Calculated properties

r2SCAN+D3(BJ)-ATM+SOC predicts that zinc-blende ZnSe (F-43m) has a computed direct band gap of 1.799 eV. Measurements on it find a band gap of 2.82 eV (zincblende, direct).

BLYP gives KLiNb2O6 (R3) a computed direct band gap of 2.576 eV.

PBE0@PBE predicts that willemite-II Si3N4 (+2.4% biaxial strain in the (111) plane, other dimensions held) has a computed direct band gap of 6.018 eV. As measured, unstrained Si3N4 (Fd-3m) has a band gap of 4.85 eV (powder, soft X-ray emission and absorption).

HSE06@PBE predicts that α-GaPO4 (-1.5% biaxial strain in the (0001) plane) has a computed direct band gap of 6.484 eV. Experiment gives unstrained GaPO4 (P3121) a band gap of 7.1 eV.

PBE gives BaCuTeF (P4/nmm) a computed direct band gap of 0.998 eV. In the lab, BaCuTeF (P4/nmm) shows a band gap of 2.3 eV (298 K, bulk sample).

LDA predicts that ordered In1.5Al0.5O3 (R3) has a computed direct band gap of 2.024 eV.

WC gives MgCdZn4O6 (R3) a computed direct band gap of 0.960 eV.

GLLB-SC predicts that KCaCO3F (P-6m2) has a computed direct band gap of 8.744 eV.

HSE06 gives ordered PbSe0.5Te0.5 (P4/mmm) (at 1.5 GPa) a computed direct band gap of 0.444 eV. Experimentally, PbSe0.5Te0.5 (alloy, Fm-3m) at ambient pressure has a band gap of 0.3 eV (300 K, optical gap).

HSE06@PBE gives a sheet of WMoS4 a computed direct band gap of 2.276 eV.

r2SCAN+D3(BJ) predicts that NaSbF4 (R-3m) has a computed direct band gap of 4.061 eV.

HSE06@PBE gives Mg2CdWSe6 (Imm2) a computed direct band gap of 1.129 eV.

HSE06 gives ordered K1.5Li0.5O (Pn-3m) a computed direct band gap of 2.955 eV.

LDA (VWN) gives CaAl2Si2-type BaCd2As2 (P-3m1) a computed direct band gap of 0.188 eV. In the lab, it shows a band gap of 0.73 eV (powder, photoluminescence).

HSE06@PBE gives AlB5N6 (P-6m2) a computed direct band gap of 5.208 eV.

PW91 predicts that PbBi2HfO6 (R3) (on the lattice of PbBi2TiO6) has a computed direct band gap of 2.196 eV.

PBE0 predicts that ordered Mg0.5Zn0.5O (P3m1) has a computed direct band gap of 4.224 eV. In the lab, Mg0.5Zn0.5O (alloy, P63mc) shows a band gap of 4.5 eV (film).

r²SCAN predicts that quartz (SiO2) (P3221) (+1.6% biaxial strain in the (0001) plane) has a computed direct band gap of 6.798 eV. As measured, unstrained SiO2 (P42/mnm) has an optical gap of 8.75 eV (single crystal, 290 K, optical absorption threshold).

PBE predicts that ZB GaAs has a computed direct band gap of 0.492 eV. In the lab, it shows a band gap of 1.42 eV (300 K, bulk).

rSCAN gives RbKAu6S4 (Cm) a computed direct band gap of 1.589 eV.

HSE06@PBE gives HgIn2As2Br2 (C2) (+1.12% shear strain between [001] and [010]) a computed direct band gap of 1.968 eV.

HSE06 gives GeO2 (Pa-3) a computed direct band gap of 2.897 eV. In experiments on GeO2 (rutile, P42/mnm), the band gap is 4.68 eV.

HSE06 gives a sheet of ScAsSe2Te (on the lattice of ScSbSe2Te) (remark: doubtful: the step to a band edge, which was taken from another method's bands, may not hold here) a computed direct band gap of 1.817 eV.

HSE06@PBE gives a sheet of ordered MoS0.5Se1.5 (+3.2% uniaxial strain along a shortest lattice vector, other dimensions held) a computed direct band gap of 1.955 eV.